Computed values

Q: What does DFT-PBEsol give for Ge3Sn (space group P-3m1)?
A: The cell length a is 4.165 Å, the lattice parameter c is 13.68 Å, the theoretical density is 5.438 g cm⁻³, the mean nearest-neighbour distance is 2.503 Å and the minimum interatomic distance excluding H atoms is 2.463 Å.

Q: What does DFT-PBEsol give for a neutral Pb vacancy in PbSi₃C₄ (space group Pmm2) (32-atom cell, from the pure elements)?
A: The formation enthalpy is 2.47 eV.

Task: estimate the DFT (LDA) result for the (100) facet of MoGeSi (space group Pmn2₁) (10.1 Å film).
Answer: specific surface energy 2.35 J m⁻²

Q: What does DFT (r2SCAN) give for NaLi₃C₂O₆ (space group C2/m) (remark: doubtful: it includes the strain energy of another functional's geometry)?
A: The formation energy referenced to the C2/m phases of Na₂CO₃ and Li₂CO₃ is 43.21 meV atom⁻¹.

Q: What does DFT (r2SCAN) give for a neutral Sr vacancy in SrAu2O4 (space group I41/a) (28-atom cell)?
A: The total spin moment per cell is 2 μB and the maximum local spin moment is 0.148 μB.

Q: What does CHGNet 0.3.0 (machine-learned potential) give for corundum-type In₂O₃?
A: The mean atomic volume is 13.3 Å3/atom.
Measurements on it find a volume of 12.61 Å³/atom (diffraction).

Q: What does rev-vdW-DF2 give for a sheet of SnGeSSe (space group Pmc2₁) (2 layers)?
A: The cleavage energy is 0.54 J m⁻².

Task: estimate the DFT-PBE result for In₅GaPSb₄As (space group Cm).
Answer: calculated electronic band gap 0.00 eV

Q: What does SevenNet-l3i5+D3(BJ) (machine-learned potential) give for In5GaAs6 (space group Cm)?
A: The formation energy from the elements is -0.19 eV/atom.

Q: What does DFT (LDA) give for NaCl?
A: The Voigt–Reuss–Hill shear modulus is 17.98 GPa, the modulus of elasticity (Hill average) is 45.40 GPa, the c11 is 69.96 GPa, the c12 is 12.75 GPa, the c44 is 13.06 GPa and the polycrystalline Poisson's ratio ν (Hill average) is 0.262.
Experiment gives NaCl (Fm-3m) a shear modulus of 15 GPa (cubic, polycrystal, 293 K), a Young's modulus of 40.1 GPa, a C11 of 49.4 GPa (295 K), a C12 of 12.7 GPa (single crystal, 298 K, adiabatic), a C44 of 13.3 GPa (at 4.2 K, on a single crystal) and a Poisson's ratio of 0.25 (rock salt).

Q: What does DFT-PBE give for the (010) facet of Ba₂Sn (space group Pnma) (5.7 Å film)?
A: The work function is 1.96 eV.

Task: estimate the DFT-PBE result for the (11-20) facet of WMo₂CrN₄ (space group P-3m1) (5.6 Å film) (remark: doubtful: it includes the strain energy of another functional's geometry).
Answer: specific surface energy 2.24 J m⁻²